crystal & symmetry & system & expt. & method & remark & result \\
\hline
InPS3Se & P1 & - & - & HSE06 & - & lattice constant a 5.823 Å; lattice constant b 5.934 Å; lattice constant c 6.138 Å \\
GaSF & - & neutral v_S center in a sheet, 48-atom supercell, referenced to the pure elements & - & MACE-MPA-0 (machine-learned potential) & - & formation energy 2.99 eV \\
GaBaBO3F2 & P63/m & Zn_Ga center, 1-in-6 replacement & - & vdW-DF-C09 & - & net spin moment of the cell 1 μB; largest spin moment on one atom 0.142 μB \\
RuTi3Zr2N6 & C2/m & (010)-oriented surface, 13.8 Å thin film & - & r2SCAN & - & work function 2.96 eV \\
Ag2ZnSiS4 & Fmm2 & - & - & HLE17 & doubtful & hole mass (harmonic mean over directions) 1.302 m_e \\
ZrNbRu2 & P4/mmm & neutral Ru-on-Zr antisite, 32-atom cell, from the pure elements & - & PBEsol & - & formation energy 0.99 eV \\
Fe2Co3Pt5 & P4/mmm & (110) surface, 7.6 Å film & - & HSE12 & doubtful: the cells may be in different spin or electronic states, so their differences needn't come from the stated change & work function 4.69 eV \\
Zr2Hf3C2N3 & Cm & neutral v_Zr center (next to 3 C and 3 N), 30-site supercell & - & TM & - & density of states within about 0.4 eV of the Fermi level 0.212 states/eV per atom \\
Zr3Co2PdAl3 & P31m & neutral Al vacancy, 27-atom cell, from the pure elements & - & r2SCAN & - & formation energy 2.52 eV \\
hafnium disulphide (HfS2) & Fd-3m & - & - & r2SCAN & - & lattice constant a 10.36 Å \\
Ta3Nb4Rh & P4/mmm & (110) surface, 6.9 Å film & - & r2SCAN & - & surface energy 2.46 J/m² \\
WTa5CN5 & Pm & F_N center (site 1 of 5), 1-in-10 replacement & - & r2SCAN+SOC & - & density of states within about 0.4 eV of the Fermi level 0.269 states/eV per atom \\
beta-barium fluorozirconate & - & (110)-oriented surface, 12.6 Å thin film & - & HSE06 & - & electron affinity 1.28 eV \\
Ag2Mg13 & P-1 & Cu_Ag center, 1-in-6 replacement & - & LDA & doubtful: it includes the strain energy of another functional's geometry & substitution energy 0.63 eV \\
Zn2Ni9Sb & P4/mmm & neutral v_Sb center, 48-site supercell & - & SOGGA & - & density of states within about 0.4 eV of the Fermi level 1.228 states/eV per atom; spin polarisation near the Fermi level -33.73 %; net spin moment of the cell 11.79 μB; largest spin moment on one atom 0.422 μB \\
ZnCN2 & I-42d & Cd substituting for Zn, 1 in 12 & undoped ZnCN2 (I-42d): band gap 4.32 eV (indirect gap) & LDA & - & computed widest gap near the Fermi level 3.268 eV; computed gap between filled and empty levels 3.268 eV \\